Computed values

r²SCAN gives tetragonal dysprosium iridium silicide (DyIr₂Si₂) (space group I4/mmm) an average volume per atom of 16.3 Å³/atom.
r²SCAN gives cubic iron silicide (Fe₃₁Si) (space group Fm-3m) an average volume per atom of 11.7 Å³/atom.
r²SCAN predicts that orthorhombic Ba₄Dy₂Cu₆NiO₁₅ (space group Amm2) has an average volume per atom of 13.3 Å³/atom.
r2SCAN+rVV10 gives monoclinic scandium tantalum carbide (Sc₅TaC₄) (space group C2/m) an average volume per atom of 14.8 Å³/atom.
r²SCAN predicts that Tm5In3 (space group P63/mcm) has an average volume per atom of 27.6 Å³/atom.
r²SCAN predicts that orthorhombic niobium silicide (NbSi₂) (space group Cmcm) has an average volume per atom of 15.0 Å³/atom. As measured, NbSi2 (P6222) has a volume of 14.60 Å³/atom (diffraction).
r²SCAN predicts that SrMgO2 (space group P4/mmm) has an average volume per atom of 14.0 Å³/atom.
r2SCAN+rVV10 gives monoclinic samarium bismuth oxide (SmBiO₄) (space group C2/c) an average volume per atom of 13.7 Å³/atom.
HSE predicts that Mg2CdO3 (space group Immm) has an average volume per atom of 10.7 Å³/atom.
r2SCAN+rVV10 gives trigonal ZnIn₂TeS₃ (space group P3m1) an average volume per atom of 25.1 Å³/atom.
revTPSS gives FeCo4Al3 (space group Im-3m) an average volume per atom of 11.2 Å³/atom.
r2SCAN+rVV10 gives orthorhombic Mg₂InSbN₄ (space group Pmn2₁) an average volume per atom of 13.8 Å³/atom.
r²SCAN gives cubic terbium gallium sulfide (Tb₄GaS₃) (space group Pm-3m) an average volume per atom of 22.4 Å³/atom.
r²SCAN gives tetragonal magnesium ruthenium antimonide (MgRuSb) (space group P4/nmm) an average volume per atom of 19.6 Å³/atom.
r²SCAN gives Ca13Au7 (space group R-3) an average volume per atom of 33.5 Å³/atom.
r²SCAN predicts that monoclinic LiCu₄₇Sn₁₆ intermetallic (space group Cm) has an average volume per atom of 14.1 Å³/atom.
GGA-PBEsol gives tetragonal ScCu₂ intermetallic (space group I4/mmm) an average volume per atom of 14.5 Å³/atom.
r²SCAN predicts that monoclinic sodium uranium telluride (Na₃UTe₄) (space group P2/c) has an average volume per atom of 32.4 Å³/atom.
r²SCAN predicts that rhombohedral strontium magnesium titanium oxide (Sr₃MgTiO₆) (space group R-3c) (no spin) has an average volume per atom of 13.5 Å³/atom.
r²SCAN predicts that monoclinic Sr₂ZnAl₃ intermetallic (space group Cm) has an average volume per atom of 24.6 Å³/atom.
r²SCAN predicts that MgFe2O4 (space group Fd-3m) has an average volume per atom of 10.8 Å³/atom. Measurements on MgFe2O4 (Fd-3m) find a volume of 10.43 Å³/atom (diffraction).
r2SCANh predicts that triclinic CaMg₁₅In₈P₈N₃₂ (space group P1) has an average volume per atom of 12.0 Å³/atom.
r²SCAN gives orthorhombic In₃AsTe₂ (space group Immm) an average volume per atom of 27.6 Å³/atom.
r2SCAN+rVV10 predicts that monoclinic ordered CuIn₀.₅Ga₀.₅TeSe (space group C2) has an average volume per atom of 25.6 Å³/atom.
r2SCAN+rVV10 predicts that orthorhombic SrAg₂SiSe₄ (space group I222) has an average volume per atom of 24.6 Å³/atom.
GGA-PBEsol predicts that tetragonal LuAg₂ intermetallic (space group I4/mmm) has an average volume per atom of 19.5 Å³/atom.
r²SCAN predicts that rhombohedral La₃IrCd₃ intermetallic (space group R-3) has an average volume per atom of 28.3 Å³/atom.
r2SCANh predicts that Mg2HgZnS4 (space group I-42m) has an average volume per atom of 22.5 Å³/atom.
r2SCAN+rVV10 gives tetragonal lanthanum gold oxide (LaAuO) (space group P4/nmm) an average volume per atom of 20.3 Å³/atom.
HSE predicts that tetragonal barium molybdenum oxide (Ba₃Mo₂O₇) (space group I4/mmm) has an average volume per atom of 14.8 Å³/atom.
r²SCAN gives orthorhombic Li₆Ca₃Sn₅ intermetallic (space group Immm) an average volume per atom of 23.1 Å³/atom.
r²SCAN gives tetragonal YPdGa₅ intermetallic (space group P4/mmm) an average volume per atom of 18.4 Å³/atom.